crystal & symmetry & case & functional & remark & result & measured \\
\hline
tetragonal lanthanum dicarbide & - & at p = 2 GPa & SevenNet-0 (machine-learned potential) & without LO-TO splitting & highest zone-center phonon frequency 1671 cm⁻¹ & - \\
Hf3S4Se2 & - & 2D sheet, uniaxial ΔL/L_0 = -0.5% along the in-plane direction orthogonal to a shortest lattice vector & DFT-PBE & - & lattice constant a 3.690 Å; lattice constant b 19.02 Å; mean distance to the nearest neighbour 2.571 Å; height between the outermost atoms 3.305 Å; shortest distance from Hf to its first shell of neighbours 2.537 Å; longest distance from Hf to its first shell of neighbours 2.693 Å & - \\
InGa2As2Bi & P3m1 & - & SCAN & - & calculated band gap 0.00 eV & - \\
magnesium metagermanate (MgGeO3) & Cm & - & GLLB-SC & - & calculated band gap 2.40 eV & MgGeO3 (Pbca): optical gap 5.68 eV (polycrystal, 295 K, diffuse reflectance) \\
TiGeSi & Fdd2 & ε_[010] = +1.5%, uniaxial & DFT-r2SCAN & - & density of states within about 0.2 eV of the Fermi level 0.357 states/eV per atom; energy relative to the unstrained cell 3.881 meV/atom; uniaxial stress, positive in tension 5.248 GPa & - \\
Sr2PbSn3O9 & P4/mmm & at 4 GPa & DFT-PBE & - & hole mass (harmonic mean over directions) 1.288 m_e & - \\
Ga3Al2N2Sb3 & R3m & - & rSCAN & doubtful: it includes the strain energy of another functional's geometry & formation energy -0.06 eV per atom & - \\
zinc-blende SnGe & - & - & DFT (LDA) & - & volume 28.3 Å³ per atom & - \\
Pb2STe & C2/m & ε_[001] = -1.5%, uniaxial & DFT-PBEsol & doubtful: the gap is so narrow that the bands may be inverted & hole mass (harmonic mean over directions) 0.110 m_e & - \\
Co3Pd3In2Sn2 & Pmm2 & using the Co3Pd3In2Bi2 cell parameters & DFT-PBEsol & - & mean distance to the nearest neighbour 2.571 Å; mean distance from the Sn site to its 9 nearest neighbours 2.749 Å & - \\
ZrTiO4 & C2/m & +2.4% uniaxial strain along [010], other dimensions held & DFT-PBE & - & mean electron effective mass 2.27 electron masses & - \\
PZT 50/50 (Pb2ZrTiO6) & P4mm & - & DFT-HSE06 & - & calculated smallest direct gap 3.944 eV & - \\
Pt3S3Te2Se & - & sheet, -1% biaxial strain in its plane & r2SCAN+rVV10 & doubtful & ionization potential 5.24 eV & - \\
Fe7Ni & C2/m & (001)-plane biaxial strain: +1% & DFT (LDA) & - & lattice constant a 9.202 Å; lattice constant b 7.876 Å; lattice constant c 2.364 Å; density 8.854 g/cm³; mean distance to the nearest neighbour 2.364 Å; shortest distance from Ni to its first shell of neighbours 2.364 Å & - \\
PbGePBr & Pmn21 & +1% biaxial strain in the (010) plane & DFT (LDA) & - & volume 24.2 Å³ per atom & - \\
aluminum sulfide (Al2S3) & R-3 & - & CHGNet 0.3.0 (machine-learned potential) & without LO-TO splitting & highest zone-center phonon frequency 425 cm⁻¹ & - \\